EuAg$_{2}$Si$_{2}$ [I4/mmm, No. 139] by optPBE-vdW => volume 20 Å³ per atom [lab value: volume 19.37 Å³/atom (diffraction)]
Ga$_{2}$Al$_{2}$PSbAs$_{2}$ [Fmm2, No. 42] by GFN1-xTB (tight binding) => volume 23 Å³ per atom
CaTiF$_{6}$ [Fm$\bar{3}$m, No. 225] by GGA-PBEsol => volume 17 Å³ per atom [lab value: CaTiF6 (R-3m): volume 16.99 Å³/atom (diffraction)]
Mg2BiSbO6 [R-3] by SevenNet-l3i5 (machine-learned potential) => volume 14 Å³ per atom
Hf$_{2}$Zn$_{3}$Ga [Pmm2, No. 25] by r²SCAN => volume 17 Å³ per atom
LaRuNiP$_{2}$ [I$\bar{4}$m2, No. 119] by LDA => volume 16 Å³ per atom
La2PtAu [P4/mmm] by SCAN => volume 25 Å³ per atom
PtNi$_{3}$ [R$\bar{3}$m, No. 166] by PET-OMat-S (machine-learned potential) => volume 12 Å³ per atom
Ni$_{5}$Ge [P2/m, No. 10] by GGA-PBEsol => volume 11 Å³ per atom
Sc$_{2}$Co$_{4}$BCSi$_{2}$ [Amm2, No. 38] by HISS => volume 11 Å³ per atom
In$_{2}$B$_{2}$P$_{3}$As [R3m, No. 160] by r²SCAN => volume 19 Å³ per atom
Nb$_{3}$Pd [Cmmm, No. 65] by TPSS => volume 17 Å³ per atom
In$_{2}$GeBr$_{2}$I$_{2}$ [C2/m, No. 12] by GGA-PBEsol => volume 33 Å³ per atom
MnCoNi$_{4}$ [Pmm2, No. 25] by MEAM (force field) => volume 11 Å³ per atom
Li2AuAs [P63/mmc] by HSE => volume 17 Å³ per atom
Mg2GeO4 [Fd-3m], +1% biaxial strain in the (001) plane by rigid-ion Morse (force field) => volume 10 Å³ per atom [lab value: unstrained Mg2GeO4 (Fd-3m): volume 10.01 Å³/atom (diffraction)]
ZrPdSi [P$\bar{6}$2m, No. 189] by GGA-PBEsol => volume 16 Å³ per atom
MgS$_{2}$ [Pa$\bar{3}$, No. 205], +2% biaxial strain in the (001) plane by vdW-DF3-opt2 => volume 19 Å³ per atom
InBiCl$_{6}$ [P312, No. 149] by rVV10 => volume 29 Å³ per atom
Ga2S2Se [Imm2] by LDA => volume 21 Å³ per atom
H$_{2}$InCl$_{5}$ [P1, No. 1] by r²SCAN+D3(BJ) => volume 24 Å³ per atom
YNiCu [P$\bar{6}$m2, No. 187] by HISS => volume 18 Å³ per atom
RuNiIr [I4mm, No. 107] by optB88-vdW => volume 13 Å³ per atom
NiZnGa [Pmmm] by GGA-PBEsol => volume 15 Å³ per atom
Au$_{2}$InScSe$_{3}$S [P1, No. 1] by GGA-PBEsol => volume 23 Å³ per atom
ordered Ge$_{0.1}$Sn$_{0.9}$ [R3m, No. 160], +3% biaxial strain in the (0001) plane by HSE => volume 36 Å³ per atom
Sc2In2S [R-3m], -1.5% uniaxial strain along [11-20] by HSE => volume 22 Å³ per atom
Y$_{2}$AsO$_{2}$ [I4/mmm, No. 139] by SCAN+rVV10 => volume 18 Å³ per atom
Ag3PdNi [P2/m], at 8 GPa by GGA-PBEsol => volume 14 Å³ per atom
Ta [Im-3m], -1.2% uniaxial strain along [111] by spline MEAM (force field) => volume 18 Å³ per atom [lab value: unstrained Ta (Im-3m): volume 18.06 Å³/atom (diffraction)]
wurtzite GaAs [P63mc], -1% biaxial strain in the (11-20) plane by GFN1-xTB (tight binding) => volume 24 Å³ per atom [lab value: unstrained GaAs (F-43m): volume 22.59 Å³/atom (diffraction)]
TaVIr6Al4 [I4/mmm] by r²SCAN+D3(BJ)-ATM => volume 14 Å³ per atom